First-principles data

We ran LDA on orthorhombic Zr3SiO8 (space group Pmmm, #47) (remark: doubtful: it includes the strain energy of another functional's geometry) and found that its formation energy is -3.36 eV/atom.
When cubic ErYAgCd (space group F-43m, #216) is calculated with PBEsol, the formation energy is -0.38 eV/atom.
As measured, unstrained WS2 (P63/mmc) has a bulk modulus of 61 GPa. When cubic WS2 (space group Fd-3m, #227) (lattice parameters set to SnS2 values) is calculated with PET-MAD-S 1.6 (machine-learned potential), the bulk modulus is 10 GPa.
Experiment gives unstrained SiO2 (P6222) a volume of 13.23 Å³/atom (diffraction). When high quartz (SiO2) (+1.5% uniaxial strain parallel to [1-100]) is calculated with PET-OMat-S (machine-learned potential), the volume is 14.1 Å³/atom.
We ran PBEsol on rhombohedral In3AlO6 (space group R3, #146) (biaxially strained by -3.6% in the (0001) plane) and found that its energy relative to the unstrained cell is 36.72 meV/atom and its mean in-plane stress, positive in tension is -14.53 GPa.
We ran PBE+U on rhombohedral Ca3ZnCrO6 (space group R-3c, #167) and found that its volume is 12.0 Å³/atom.
When KBiRu2O6 (space group Imm2) (-4.5% uniaxial strain along [001]) is calculated with r²SCAN, the longest distance from K to its first shell of neighbours is 2.637 Å and the mean transverse strain is 1.726 %.
We ran GFN1-xTB (tight binding) on trigonal Si6CGe5 (space group P3m1, #156) and found that its density of states within about 0.4 eV of the Fermi level is 0.095 states/eV per atom.
We ran LDA on hexagonal KGeAsCl2 (space group P-6m2, #187) and found that its volume is 27.0 Å³/atom.
When monoclinic TaNbO5 (space group P21/m, #11) (applied [010]–[100] shear of +3.38%) is calculated with PBE, the electron effective mass is 0.65 m_e.
Experimentally, unstrained NaI (Fm-3m) has a volume of 33.90 Å³/atom (diffraction). We ran TPSS on rock-salt NaI (biaxially strained by +1% in the (111) plane) and found that its volume is 34.8 Å³/atom.
When HfZrW4 (space group F-43m) is calculated with PBE, the volume is 18.6 Å³/atom.
When TaMo2ReS8 (space group Pmm2) is calculated with rev-vdW-DF2, the volume is 18.1 Å³/atom.
We ran LDA (VWN) on tetragonal MnPtCoPd (space group P4mm, #99) (remark: not the ground state) and found that its density of states within about 0.2 eV of the Fermi level is 1.030 states/eV per atom, its mean Fermi velocity is 2.814 10⁵ m/s, its spin polarisation near the Fermi level is -54.16 % and its largest spin moment on one atom is 3.548 μB.
When trigonal Sn2W2S7Se (space group P3m1, #156) is calculated with PBE+D3(BJ), the volume is 19.8 Å³/atom.
We ran PBE on tetragonal Pb2SSe (space group P4/mmm, #123) (P = 4 GPa) and found that its volume is 26.7 Å³/atom.
Experimentally, unstrained LiNbO3 (R-3) has a highest zone-centre phonon of 738 cm⁻¹ (powder, Raman scattering). When rhombohedral LiNbO3 (space group R3c, #161) (uniaxial [1-100] strain of -3%, laterally clamped) is calculated with r²SCAN (remark: without LO-TO splitting), the highest zone-center phonon is 899 cm-1.
We ran SCAN on Pt2Pd2GeSn (space group Pmmm) and found that its calculated band gap is 0.00 eV.
Measurements on unstrained NiGe (Pnma) find a volume of 13.40 Å³/atom (diffraction). When MnP-type NiGe (+2.4% uniaxial strain parallel to [100]) is calculated with MACE-MPA-0 (machine-learned potential), the volume is 13.8 Å³/atom.
We ran PBEsol on sphalerite ZnTe (biaxially strained by +2% in the (001) plane) and found that its energy relative to the unstrained cell is 3.571 meV/atom and its mean in-plane stress, positive in tension is 1.141 GPa.
We ran PET-OMat-S (machine-learned potential) on cubic perovskite KNiF3 (space group Pm-3m, #221) (+2.4% uniaxial strain parallel to [110]) and found that its volume is 13.6 Å³/atom.
We ran PBEsol on cubic perovskite RbZnF3 (space group Pm-3m, #221) (biaxially strained by +2% in the (110) plane) and found that its energy relative to the unstrained cell is 4.096 meV/atom.
We ran PBEsol on BeO (space group P42/mnm) and found that its electron effective mass is 0.58 m_e.
When monoclinic SnGe3Si2N8 (space group C2, #5) is calculated with PBEsol, the electron effective mass is 0.28 m_e.